Simulation summary

## trigonal Mn₂Al₂Si (space group P-3m1, no. 164)
HSE06 hybrid DFT results
mean density of states in a window of roughly ±0.2 eV centred on EF: 0.344 states/eV per atom
spin polarization near the Fermi level: -31.25 %
highest spin magnetic moment among all atomic sites: 3.646 μB

## rhombohedral ZnAl₂Se₄ (space group R3m, no. 160)
rev-vdW-DF2 results
atomic volume: 23.1 Å^3/atom
experiment: ZnAl2Se4 (I-4): volume = 23.58 Å³/atom (diffraction)

## monoclinic V₂Te (space group C2/m, no. 12)
PET-OMat-S (machine-learned potential) results
Voigt–Reuss–Hill shear modulus: 46.39 GPa
isotropic Young's modulus in the Voigt–Reuss–Hill (VRH) scheme: 119.3 GPa
ν (Hill average): 0.286
aggregate compressional wave velocity VP: 4.658 km/s
isotropic aggregate VS: 2.549 km/s
θD from elastic constants: 324.2 K

## cubic CaHfPb₂O₆ (space group F-43m, no. 216)
HSE06 hybrid DFT results
remark: doubtful: two programs disagree under PBEsol
E_f: -2.08 eV/atom

## orthorhombic Ba₂InP₂ (space group Cmc2₁, no. 36)
DFT (PBEsol) results
E_f: -0.83 eV/atom

## SiO2 (space group P6322), -2.4% uniaxial strain along [11-20]
HSE06+BSE results
electron–hole binding energy of the lowest direct excitonic state: 1.375 eV
optical reflectivity at a wavelength of 589 nm: 4.472 %
index of refraction n for 589 nm light: 1.536
experiment: unstrained SiO2 (quartz): refractive index = 1.544 (at 589 nm, uniaxial crystal); unstrained SiO2 (α-quartz, P3121): exciton binding energy = 0.6 eV (single crystal, approximate, absorption edge minus first exciton peak)

## Zr2CoNi3Ge3 (space group Amm2), +1% biaxial strain in the (001) plane
OFR2 results
mean density of states in a window of roughly ±0.2 eV centred on EF: 0.693 states/eV per atom

## rhombohedral Cd₅Se₄Te (space group R3m, no. 160)
r2SCAN meta-GGA results
atomic volume: 30.1 Å^3/atom

## LuZrSi2 (space group Amm2), on the lattice of YLuSi2
HSE06 hybrid DFT results
Fermi velocity averaged over the Fermi surface: 4.557 10⁵ m/s

## monoclinic SnGeSSe (space group Pm, no. 6), sheared by +1.5% between the [100] and [001] axes
DFT-LDA results
theoretical VBM–CBM gap: 0.16 eV

## monoclinic InTaO₄, under biaxial strain of +1% in the (001) plane, other dimensions fixed
HSE06+BSE results
electron–hole binding energy of the lowest direct excitonic state: 0.535 eV
lowest bright exciton energy: 4.892 eV
refractive index n at 589 nm with electron-hole interaction: 2.244

## tetragonal PbVO₃ (space group P4/mmm, no. 123)
OFR2 results
mean density of states in a window of roughly ±0.4 eV centred on EF: 0.412 states/eV per atom

## tetragonal La₂Ir₃CuGa₄ (space group P-4m2, no. 115), +1% (110) biaxial strain
optB88-vdW results
mean density of states in a window of roughly ±0.2 eV centred on EF: 0.714 states/eV per atom

## C14H4S12 (space group P21), -1.6% uniaxial strain along [100]
DD-r²SCANH results
theoretical lowest direct bandgap: 2.966 eV

## monoclinic Hf₃ZrO₂ (space group C2/m, no. 12)
HSE06 hybrid DFT results
theoretical VBM–CBM gap: 0.00 eV

## triclinic C₁₂H₁₁Cl₃CoN₆ (space group P-1, no. 2), at 1 GPa
DFT-LDA results
net spin moment: 0.09 μB per atom

## trigonal Nb₄W₂Mo₃ (space group P-3m1, no. 164), +0.5% (0001) biaxial strain
r2SCAN meta-GGA results
lattice parameter along the a axis: 4.566 Å
cell parameter along the c axis: 8.341 Å
density: 11.33 g/cc
average nearest-neighbor distance ⟨dNN⟩: 2.734 Å
smallest first-neighbour distance of tungsten: 2.689 Å
maximum distance from W to its first-shell neighbors: 2.819 Å

## Al3Se2S (space group C2/m), C2/m order
PET-MAD-S 1.6 (machine-learned potential) results
bulk elastic modulus: 66 GPa

## trigonal Hf₂VSe₄Te₂ (space group P3m1, no. 156), with the lattice vectors of Mo₂VSe₄Te₂
HSE06+D3(BJ) results
mean density of states in a window of roughly ±0.2 eV centred on EF: 0.129 states/eV per atom
spin polarization near the Fermi level: -35.45 %
highest spin magnetic moment among all atomic sites: 1.427 μB

## trigonal Ga₃Al₃P₄As₂ (space group P3m1, no. 156)
PBEsol+SOC results
CBM effective mass: 0.35 m_0

## Al2Zr2TeSe (space group P4mm), +2% biaxial strain in the (110) plane
revTPSS results
atomic volume: 21.8 Å^3/atom

## MgZrSc5Sn (space group Amm2)
DFT (PBEsol) results
E_f: -0.22 eV/atom

## tetragonal Hg₂Sn₂S₃Te (space group P4mm, no. 99)
r²SCAN-L results
mean density of states in a window of roughly ±0.2 eV centred on EF: 0.323 states/eV per atom

## HfZrI4Cl2 (space group C2), +2% biaxial strain in the (001) plane
r²SCAN+D3(BJ) results
atomic volume: 36.8 Å^3/atom

## Hf2FeCo6 (space group C2/m), +1% biaxial strain in the (010) plane
DFT (PBEsol) results
maximum distance from Fe to its first-shell neighbors: 2.459 Å
out-of-plane strain normal to (010): -0.938 %

## triclinic Zn₄Cd₆SeSTe₈ (space group P1, no. 1)
r2SCAN meta-GGA results
theoretical lowest direct bandgap: 1.220 eV

## CoNiCu5 (space group Cm)
PET-OMat-S (machine-learned potential) results
bulk elastic modulus: 159 GPa

## tetragonal NpRh₂Ge₂ (space group I4/mmm, no. 139), +1.5% (110) biaxial strain
DFT (PBEsol) results
net spin moment: 0.84 μB per atom

## monoclinic MoMn₃B₄ (space group Pm, no. 6)
PBEsol+DMFT results
max. long-lived d moment (PM state): 1.595 μB
max. instantaneous d moment: 2.398 μB

## monoclinic TaPtS₄ (space group P2/m, no. 10)
rev-vdW-DF2 results
atomic volume: 19.7 Å^3/atom

## triclinic Na₂CuAsO₄ (space group P1, no. 1), with the lattice vectors of Ag₂CuAsO₄
B1WC results
theoretical lowest direct bandgap: 2.197 eV

## Mn2Pd4InBi (space group R-3m)
HSE06 hybrid DFT results
theoretical VBM–CBM gap: 0.00 eV